{"formula": "cubic TeZn", "xc": "B3LYP", "high-frequency dielectric constant ε∞": 7.61, "experimental value": "electronic permittivity = 7.3 (optical dielectric constant)"}
{"formula": "scheelite-type CaMoO4", "sg": "I41/a, tetragonal", "xc": "PBE+U", "high-frequency dielectric constant ε∞": 3.88}
{"formula": "ferroelectric LiNbO3", "sg": "R3c, rhombohedral", "xc": "hybrid DFT (HSE06)", "high-frequency dielectric constant ε∞": 4.53, "experimental value": "electronic permittivity = 4.5 (single crystal, at 1060 nm, square of refractive index at 1.06 um)"}
{"formula": "α-ILiO3", "xc": "hybrid DFT (HSE06)", "high-frequency dielectric constant ε∞": 3.17, "experimental value": "electronic permittivity = 3.61 (in the basal plane, measured optical dielectric tensor)"}
{"formula": "rutile O2Ti", "xc": "r2SCANh", "high-frequency dielectric constant ε∞": 6.35, "experimental value": "electronic permittivity = 6.34 (average over crystal directions)"}
{"formula": "Ba3NiTa2O9", "sg": "P-3m1", "xc": "RPBE", "high-frequency dielectric constant ε∞": 5.27}
{"formula": "KO3Ta", "sg": "Pm-3m, cubic", "xc": "HSEsol", "high-frequency dielectric constant ε∞": 4.56, "experimental value": "electronic permittivity = 4.592"}
{"formula": "BaO5Y2Zn", "sg": "Pnma, orthorhombic", "xc": "r2SCAN0", "high-frequency dielectric constant ε∞": 3.80}
{"formula": "Bi2Mo3O12", "sg": "P21/c", "xc": "B3LYP", "high-frequency dielectric constant ε∞": 4.31}
{"formula": "orthorhombic ErFeO3", "xc": "PBEsol+U", "remark": "on the crystal relaxed again in that, with a U of 3.5 eV on Fe", "high-frequency dielectric constant ε∞": 6.38}
{"formula": "BLi3O3", "sg": "P21/c, monoclinic", "xc": "DFT-PBE", "high-frequency dielectric constant ε∞": 2.63}
{"formula": "Br2CuO2Sr2", "sg": "I4/mmm, tetragonal", "xc": "PBEsol+U", "remark": "on the crystal relaxed again in that, with a U of 7 eV on Cu", "high-frequency dielectric constant ε∞": 5.35}
{"formula": "β-Bi2Mo2O9", "case": "geometry from r2SCAN plus rVV10 nonlocal correlation", "xc": "DFT (r2SCAN)", "high-frequency dielectric constant ε∞": 5.08}
{"formula": "α-TeO2", "sg": "P41212", "xc": "PBE+D3", "high-frequency dielectric constant ε∞": 5.89, "experimental value": "electronic permittivity = 5.38 (alpha, tetragonal paratellurite, single crystal, along c, 300 K, FT-IR reflectance)"}
{"formula": "orthorhombic I", "xc": "revPBE", "remark": "it relaxed far from the starting structure", "high-frequency dielectric constant ε∞": 5.46}
{"formula": "wulfenite (MoO4Pb)", "sg": "I41/a, tetragonal", "xc": "DFT-PBEsol", "high-frequency dielectric constant ε∞": 5.47}
{"formula": "scheelite-type SrMoO4", "sg": "I41/a", "xc": "revPBE+D3", "high-frequency dielectric constant ε∞": 3.58}
{"formula": "beta-Ga2O3", "sg": "C2/m", "xc": "hybrid DFT (HSE06)", "high-frequency dielectric constant ε∞": 3.58, "experimental value": "electronic permittivity = 3.72 (square of refractive index)"}
{"formula": "MoNa2O4", "sg": "Fd-3m, cubic", "xc": "PBE+U", "high-frequency dielectric constant ε∞": 2.87}
{"formula": "NiTa2O6", "sg": "P42/mnm", "case": "on the r2SCAN+U structure", "xc": "hybrid DFT (HSE06)", "remark": "on the structure from r²SCAN+U", "high-frequency dielectric constant ε∞": 4.81}
{"formula": "double perovskite La2MgO6Ti", "xc": "r2SCAN0", "high-frequency dielectric constant ε∞": 4.28}
{"formula": "chalcostibite CuSbS2", "sg": "Pnma", "case": "on the r2SCAN+rVV10 structure", "xc": "r2SCAN+rVV10 with independent particles and HSE06's gap", "high-frequency dielectric constant ε∞": 11.2}
{"formula": "LiMgVO4", "sg": "Cmcm", "xc": "DFT-PBEsol", "high-frequency dielectric constant ε∞": 3.64}
{"formula": "BaTe4O9", "sg": "C2/c", "xc": "revPBE+D3", "high-frequency dielectric constant ε∞": 4.60}
{"formula": "rock-salt PbSe", "sg": "Fm-3m, cubic", "xc": "revPBE+D3", "high-frequency dielectric constant ε∞": 21.4, "experimental value": "electronic permittivity = 22.9 (298 K)"}
{"formula": "K2Mo3O10", "sg": "C2/c, monoclinic", "case": "structure relaxed with r2SCAN+D4", "xc": "DFT (r2SCAN)", "high-frequency dielectric constant ε∞": 3.20}
{"formula": "BaGa2O8Si2", "sg": "C2/c, monoclinic", "xc": "RPBE", "high-frequency dielectric constant ε∞": 2.80}
{"formula": "Ba3MgNb2O9", "sg": "P-3m1", "xc": "DFT-PBE", "high-frequency dielectric constant ε∞": 4.83}
{"formula": "Ca2InNbO6", "sg": "P21/c, monoclinic", "xc": "BLYP", "high-frequency dielectric constant ε∞": 4.79}
{"formula": "dysprosium gallium garnet (Dy3Ga5O12)", "xc": "DFT (LDA)", "high-frequency dielectric constant ε∞": 4.17}
{"formula": "BN", "sg": "F-43m, cubic", "xc": "PBE0", "high-frequency dielectric constant ε∞": 4.38, "experimental value": "electronic permittivity = 4.5"}
{"formula": "AlSb", "sg": "F-43m, cubic", "case": "geometry from r2SCAN plus rVV10 nonlocal correlation", "xc": "r2SCAN with spin-orbit coupling, by independent particles and with the shift to HSE06's gap", "high-frequency dielectric constant ε∞": 9.95, "experimental value": "electronic permittivity = 10 (cubic)"}